compound & symmetry & system & measured & functional & result \\
\hline
TiSiC$_2$ & P$\bar{4}$m2 & - & - & PBEsol & lattice constant a 3.178 Å; lattice constant c 4.607 Å; density 3.568 g/cm³; mean distance to the nearest neighbour 1.937 Å \\
WMo & Cmmm & - & - & PBE & lattice constant a 3.167 Å; lattice constant b 4.487 Å; lattice constant c 4.486 Å; density 14.57 g/cm³; mean distance to the nearest neighbour 2.746 Å; shortest distance from W to its first shell of neighbours 2.746 Å \\
Y$_5$Sb$_3$ & P6$_3$/mcm & uniaxial [1$\bar{1}$00] strain of +1% & unstrained Y5Sb3 (P63/mcm): a = 8.889, c = 6.326 Å (powder X-ray diffraction) & PBEsol & lattice constant a 8.937 Å; lattice constant c 6.222 Å; density 6.292 g/cm³; mean distance to the nearest neighbour 3.050 Å; shortest distance from Y to its first shell of neighbours 3.024 Å; longest distance from Y to its first shell of neighbours 3.862 Å \\
GeBi$_4$Te$_7$ & P$\bar{3}$m1 & under 6 GPa pressure & GeBi4Te7 (trigonal, P-3m1) at ambient pressure: a = 4.351 Å, density 7.638 g/cm³ (calculated from X-ray cell) & rVV10 & lattice constant a 4.294 Å; lattice constant c 23.20 Å; density 8.076 g/cm³; mean distance to the nearest neighbour 3.039 Å; shortest distance from Te to its first shell of neighbours 2.960 Å; longest distance from Te to its first shell of neighbours 3.213 Å \\
GeSb$_2$Se$_4$ & I$\bar{4}$m2 & - & - & r2SCAN & lattice constant a 5.694 Å; lattice constant c 11.26 Å; density 5.752 g/cm³; mean distance to the nearest neighbour 2.817 Å; shortest distance from Se to its first shell of neighbours 2.786 Å; longest distance from Se to its first shell of neighbours 2.847 Å \\
tetragonal perovskite SrTaNO$_2$ & - & ε$_{biax}$ = -2.4% in the (001) plane & unstrained SrTaNO2 (I4/mcm): a = 5.7, c = 8.078 Å (powder, X-ray diffraction) & PBEsol & lattice constant a 5.460 Å; lattice constant c 8.300 Å; density 8.443 g/cm³; mean distance to the nearest neighbour 2.115 Å; shortest distance from Ta to its first shell of neighbours 1.988 Å; longest distance from Ta to its first shell of neighbours 2.075 Å \\
InGa$_2$N$_3$ & P3m1 & ε$_{biax}$ = +2% in the (0001) plane & - & PBEsol & lattice constant a 3.359 Å; lattice constant c 16.05 Å; density 6.277 g/cm³; mean distance to the nearest neighbour 1.991 Å; shortest distance from In to its first shell of neighbours 2.099 Å; longest distance from In to its first shell of neighbours 2.181 Å \\
RuCoPtAg & Pmmm & at 1.5 GPa & - & PBEsol & lattice constant a 3.728 Å; lattice constant b 3.824 Å; lattice constant c 3.910 Å; density 13.79 g/cm³; mean distance to the nearest neighbour 2.670 Å; shortest distance from Ru to its first shell of neighbours 2.670 Å \\
PbZnSSe & P3m1 & under 4 GPa pressure & - & PBE & lattice constant a 3.995 Å; lattice constant c 23.09 Å; density 5.987 g/cm³; mean distance to the nearest neighbour 2.508 Å; shortest distance from S to its first shell of neighbours 2.361 Å; longest distance from S to its first shell of neighbours 2.961 Å \\
Dy3Pd2Ni & P21/m & - & - & PBE & lattice constant a 5.531 Å; lattice constant b 4.468 Å; lattice constant c 10.55 Å; β of the conventional cell 97.10 ° \\
YFe$_9$Sn$_4$ & I4/mcm & - & - & PBE & lattice constant a 8.563 Å; lattice constant c 12.21 Å \\
Al$_3$GaO$_6$ & R$\bar{3}$ & - & - & PBEsol & lattice constant a 4.830 Å; lattice constant c 26.29 Å; density 4.626 g/cm³; mean distance to the nearest neighbour 1.869 Å; shortest distance from Al to its first shell of neighbours 1.852 Å; longest distance from Al to its first shell of neighbours 1.991 Å \\